We ran vdW-DF-cx on Ta3NbS8 in R-3m and found that its V/N is 19.1 Å3/atom.

When K3Cd2Cl7 in I4/mmm is calculated with HSE06, the V/N is 29.5 Å3/atom.

When potassium sulfate in I4/mmm is calculated with PBEsol, the V/N is 12.6 Å3/atom. Experiment gives K2SO4 (Pnma) a volume of 15.22 Å³/atom (100 K, diffraction).

We ran r²SCAN on Nb5Mo in Cmmm and found that its V/N is 17.6 Å3/atom.

When Ru2AlP in P4/mmm is calculated with rev-vdW-DF2, the V/N is 12.9 Å3/atom.

When MoB3 in R-3m is calculated with SCAN+rVV10, the V/N is 9.1 Å3/atom.

When hafnium diselenide in P21/c is calculated with PBEsol, the V/N is 22.3 Å3/atom.

When ZrAg5 in Cmmm is calculated with vdW-DF3-opt2, the V/N is 18.1 Å3/atom.

We ran PET-OMat-S (machine-learned potential) on RbPbSbCl6 in P312 (at p = 1.5 GPa) and found that its V/N is 33.3 Å3/atom.

When Ag2Al in Cmmm is calculated with PET-MAD-S 1.6 (machine-learned potential), the V/N is 16.5 Å3/atom.

When IrGe in P63/mmc is calculated with LDA, the V/N is 15.7 Å3/atom. As measured, IrGe (Pnma) has a volume of 15.37 Å³/atom (diffraction).

We ran GFN1-xTB (tight binding) on SnGe12Si3 in P3m1 and found that its V/N is 24.3 Å3/atom.

When TiGeSi2O8 in Immm (+1.6% (001) biaxial strain) is calculated with rigid-ion Morse (force field), the V/N is 9.3 Å3/atom.

We ran SevenNet-0 (machine-learned potential) on HgBe4Se2Te3 in R3m and found that its V/N is 22.7 Å3/atom.

We ran HSE06 on cadmium metastannate in Cmcm and found that its V/N is 12.0 Å3/atom.

We ran PET-OMat-S (machine-learned potential) on MgZnS2 in P-4m2 (+1% (001) biaxial strain) and found that its V/N is 21.8 Å3/atom.

We ran r2SCAN+rVV10 on Cd5SeTe4 in I-4 and found that its V/N is 33.3 Å3/atom.

When lithium hydride in R3m is calculated with LDA, the V/N is 7.7 Å3/atom. In experiments on LiH (Fm-3m), the volume is 8.16 Å³/atom (diffraction).

We ran r2SCAN+rVV10 on molybdenum trioxide-II (+3% (001) biaxial strain) and found that its V/N is 12.6 Å3/atom. In the lab, unstrained MoO3 (Pnma) shows a volume of 12.69 Å³/atom (diffraction).

We ran r²SCAN on Mg4ZnS5 in I-4m2 and found that its V/N is 21.9 Å3/atom.

When LaZnPO in R-3m (-1.5% uniaxial strain along [11-20]) is calculated with PBEsol, the V/N is 17.8 Å3/atom.

We ran HSE06 on TiIr in Pmma and found that its V/N is 14.9 Å3/atom. In experiments on TiIr (P4/mmm), the volume is 15.21 Å³/atom (diffraction).

We ran SOGGA11 on SrCd5 in P6/mmm (remark: doubtful: it relaxed to a cell whose proportions differ from the given one's by over 8%) and found that its V/N is 29.0 Å3/atom.

When Y6Zn3AlGa2 in Immm is calculated with PBEsol, the V/N is 22.0 Å3/atom.

When NiAl2 in Fm-3m is calculated with PBEsol, the V/N is 14.9 Å3/atom.

When Ta3Nb2Rh in P4/mmm is calculated with HSE06, the V/N is 17.2 Å3/atom.

When Ca2Cu2AsSb in P-6m2 (+2.4% (10-10) biaxial strain) is calculated with MACE-MPA-0 (machine-learned potential), the V/N is 22.8 Å3/atom.

When Cs2ZnF5 in P4/mmm (-2% biaxial strain in the (001) plane) is calculated with LDA, the V/N is 18.4 Å3/atom.

We ran LDA on LaPdGaN in P4/nmm and found that its V/N is 16.7 Å3/atom.

When LiGeAs in R3m is calculated with PET-OMat-S (machine-learned potential), the V/N is 20.5 Å3/atom.

We ran r2SCAN+rVV10 on B2 NiMn and found that its V/N is 12.3 Å3/atom. As measured, it has a volume of 13.23 Å³/atom (diffraction).

When delafossite copper aluminum oxide in R-3m (+3% (10-10) biaxial strain) is calculated with r²SCAN, the V/N is 10.3 Å3/atom. Experiment gives unstrained CuAlO2 (R-3m) a volume of 10.04 Å³/atom (diffraction).